DFT results

| formula | space group | case | method | remark | result | experiment |
|---|---|---|---|---|---|---|
| CrGeTe3 | - | sheet, -1.2% biaxial strain in its plane | PBEsol | - | conduction band minimum below the vacuum level 4.68 eV | - |
| AlHf | P4/mmm | - | PBEsol+SOC | - | mean density of states in a window of roughly ±0.2 eV centred on EF 0.757 states/eV per atom; Fermi velocity averaged over the Fermi surface 5.001 10⁵ m/s | - |
| Cd2SeTe | P3m1 | -0.8% biaxial strain in the (0001) plane | HSE06 | - | theoretical E_gap 1.13 eV | - |
| HfGeSiO6 | P2 | - | SCAN | doubtful | hole effective mass (harmonic mean over directions) 2.586 m0 | - |
| SnHfSe4 | P-3m1 | 1.5 GPa | GW (G₀W₀@PBE) | - | theoretical E_gap 0.61 eV | - |
| Pb3SnSe2Te2 | Pm | - | LDA | - | theoretical E_gap 0.17 eV | - |
| MoW2 | P-3m1 | - | PBE | - | cell volume per atom 16.1 Å^3/atom | - |
| platinum disulfide (PtS2) | P-3m1 | - | optB88-vdW | - | theoretical E_gap 0.34 eV | band gap = 0.95 eV |
| SnPb3 | C2/m | - | r²SCAN | doubtful | Fermi velocity averaged over the Fermi surface 11.97 10⁵ m/s | - |
| AlScN2 | P-6m2 | - | LDA | - | lowest optical phonon frequency at Γ (imaginary shown as negative) -51.58 cm^-1; ε∞ (isotropic average) 6.261 | - |
| Cd3SSe2 | I-4m2 | - | PET-OMat-S (machine-learned potential) | - | lowest optical phonon frequency at Γ (imaginary shown as negative) 40.97 cm^-1 | - |
| Pb2LaNaO6 | Amm2 | - | PBEsol | - | mass per unit volume 7.402 g/cm^3; mean nearest-neighbor separation 2.188 Å; lattice parameter along the a axis 8.546 Å; b lattice parameter 5.884 Å; cell parameter along the c axis 6.000 Å; avg. NN distance at the Pb site (6 neighbors) 2.150 Å | - |
| BiSbTe3 | - | isolated sheet, +6% equibiaxial in-plane strain | PBE | - | strain energy Es 45.27 meV per atom; mean in-plane 2D stress (positive = tensile) 3.338 N/m | - |
| In5AlP2As4 | Pm | -2.4% biaxial strain in the (001) plane | PET-MAD-S 1.6 (machine-learned potential) | - | strain energy Es 12.53 meV per atom; direction-averaged in-plane stress σip (positive for tension) -3.250 GPa | - |
| TeMoO6 | P4/mmm | - | PBE | - | mass per unit volume 4.748 g/cm^3; mean nearest-neighbor separation 1.902 Å; lattice parameter along the a axis 5.406 Å; cell parameter along the c axis 3.824 Å | - |
| Sr3FeMoO7 | I4mm | - | PBE+U | - | lattice parameter along the a axis 4.005 Å; cell parameter along the c axis 20.78 Å | - |
| CuAlO2 | Pna21 | - | PBEsol | doubtful | hole effective mass (harmonic mean over directions) 5.834 m0 | CuAlO2 (delafossite 3R, R-3m): hole mass = 0.9 m_e (single crystal, in the basal plane, 300 K, ARPES) |
| CrZr2Si6 | C222 | using the Ti2CrSi6 cell parameters | PBE | - | mean nearest-neighbor separation 2.470 Å; avg. NN distance at the Zr site (10 neighbors) 2.651 Å | - |
| tungsten difluoride dioxide (WO2F2) | Pmc2_1 | -1% biaxial strain parallel to (100) | LDA | - | electron effective mass 0.55 m0 | - |
| SnSi2O6 | C2 | +2.4% biaxial strain parallel to (010) | PBE | - | strain energy Es 4.189 meV per atom; direction-averaged in-plane stress σip (positive for tension) 2.020 GPa | - |
| PtNiPd2Ge4 | Pm | -2.4% biaxial strain parallel to (001) | LDA | - | theoretical E_gap 0.00 eV | - |
| Cu2AgNi | R-3m | - | PBEsol | - | theoretical E_gap 0.00 eV | - |
| IrHf2NbO8 | Cmm2 | +2.4% uniaxial strain along [100] | LDA | - | longest Hf–neighbour distance in the first coordination sphere 2.174 Å; mean transverse normal strain -0.353 % | - |
| SnHfS3Se | Cm | -2% biaxial strain parallel to (001) | rev-vdW-DF2 | doubtful | mean density of states in a window of roughly ±0.2 eV centred on EF 0.168 states/eV per atom | - |
| NbOBrI | - | sheet, -0.75% biaxial strain in its plane | PBE | - | VBM depth below vacuum 5.55 eV | - |
| GeSi11 | Pmm2 | +3% uniaxial strain along [010] | Tersoff (force field) | - | strain energy Es 7.884 meV per atom; uniaxial normal stress (compression negative) 4.185 GPa | - |
| ReVS3Se | P3m1 | - | PBE+D3(BJ) | - | cell volume per atom 17.3 Å^3/atom | - |
| TaTi2NbSi4 | Pmmm | 16 GPa | PBE | - | mean density of states in a window of roughly ±0.2 eV centred on EF 0.510 states/eV per atom | - |
| Ga4Al3P7 | R3m | - | PET-MAD-S 1.6 (machine-learned potential) | - | formation energy from the elements -0.61 eV per atom | - |
| NbCo2 | Fd-3m | - | PBE | - | mean density of states in a window of roughly ±0.2 eV centred on EF 1.565 states/eV per atom | - |
| beta-brass (ZnCu) | - | - | optB88-vdW | - | mean density of states in a window of roughly ±0.2 eV centred on EF 0.243 states/eV per atom; Fermi velocity averaged over the Fermi surface 13.76 10⁵ m/s | - |
| Ga3InP3Sb | Pmm2 | - | PET-OMat-S (machine-learned potential) | - | Debye temperature (elastic) 311.1 K | - |